Computed values

Calculations on O'3-NaNiO₂ (space group C2/m) with DFT (PBE) yield a rigidity modulus μ of the isotropic aggregate of 63.8 GPa, an isotropic modulus of elasticity E of 160 GPa, an isotropic transverse contraction ratio of 0.254, a second-order elastic constant C11 of 152 GPa, a second-order elastic constant C12 of 82.8 GPa and a second-order elastic constant C13 of 53.0 GPa. When Al2O3 (R-3c) is measured, the shear modulus is 163 GPa (trigonal, polycrystal, 293 K), the Young's modulus is 379 GPa (ceramic, 99.5% alumina), the Poisson's ratio is 0.22 (α (corundum), 293 K), the C11 is 496 GPa (α, single crystal), the C12 is 162.6 GPa (sapphire, single crystal) and the C13 is 110.9 GPa (single crystal, 300 K). Calculations on alpha-Al₂O₃ with r²SCAN0 yield a rigidity modulus μ of the isotropic aggregate of 176 GPa, an isotropic modulus of elasticity E of 434 GPa, an isotropic transverse contraction ratio of 0.235, a second-order elastic constant C11 of 531 GPa, a second-order elastic constant C12 of 174 GPa and a second-order elastic constant C13 of 129 GPa.